First-principles data

DFT (PBE) gives In2GaPSb2 (#44) a formation energy from the elements of -0.1 eV atom⁻¹.
DFT-LDA predicts that Ta3Si4As2 (#21) (remark: doubtful: it includes the strain energy of another functional's geometry) has a formation energy from the elements of -0.4 eV atom⁻¹.
Experimentally, CoAl (Pm-3m) has a formation enthalpy of -108 kJ/mol, or -0.561 eV per atom (give or take 0.03, by calorimetry, though another measurement gave -0.694 eV). WC predicts that CoAl (cobalt aluminide) (#166) has a formation energy from the elements of -0.2 eV atom⁻¹.
PBE+U predicts that AuVO4 (#15) has a formation energy from the elements of -1.5 eV atom⁻¹.
r2SCAN meta-GGA gives TaVMoO8 (#1) (P1 site ordering, fraction of unlike pairs = 100%) a formation energy from the elements of -2.5 eV atom⁻¹.
PBE+D3(BJ) gives In6AlPAs6 (Cm) (remark: doubtful: it includes the strain energy of another functional's geometry) a formation energy from the elements of -0.2 eV atom⁻¹.
rVV10 predicts that GeGa2Te4 (#166) has a formation energy from the elements of -0.1 eV atom⁻¹.
SCAN gives CsPbI2Br (#47) (input space group Pmmm, No. 47) (remark: doubtful: it includes the strain energy of another functional's geometry) a formation energy from the elements of -1.3 eV atom⁻¹.